According to HSE06, the (101) surface of TiNb2Ga4 (I4/mmm) (8.4 Å film) has a computed band gap of 0.0 eV.
According to HSE06, BaMg2Ga6 (Immm, orthorhombic) has a computed band gap of 0.0 eV.
At the HSEsol level, the LaCu2Zn4(101) surface (I4/mmm, tetragonal) (8.0 Å slab) shows a computed band gap of 0.0 eV.
According to HSE12s, ordered In0.5Ga0.5Bi (C2/m, monoclinic) has a computed band gap of 0.0 eV.
According to HSE06, the V2W7(10-10) surface (P-3m1, trigonal) (11.4 Å slab) has a computed band gap of 0.0 eV.
As measured, In0.75Ga0.25P (P63mc) has a band gap of 1.6 eV (nanostructure, 10 K, photoluminescence assigned to band-to-band emission). At the MN12-SX level, ordered In0.75Ga0.25P (Pm-3m, cubic) shows a computed band gap of 0.0 eV.
According to HSEsol, the YScPt2(110) surface (Fm-3m, cubic) (7.1 Å slab) has a computed band gap of 0.0 eV.
At the r²SCAN+SOC level, the (110) surface of Rh4PtGa5 (P4/mmm) (8.3 Å film) shows a computed band gap of 0.0 eV.
At the HSE06 level, the Cs3AuGe4(100) surface (Pmmn, orthorhombic) (10.7 Å slab) shows a computed band gap of 0.6 eV.
At the HSE12s level, the thallium manganese chloride(001) surface (Pnma, orthorhombic) (7.2 Å slab) shows a computed band gap of 4.5 eV.
At the HSE06 level, the Co8Al(001) surface (I4/mmm, tetragonal) (3.5 Å slab) shows a computed band gap of 0.0 eV.
At the LDA level, the Zr2ZnIn(110) surface (P4/mmm, tetragonal) (6.4 Å slab) shows a computed band gap of 0.0 eV.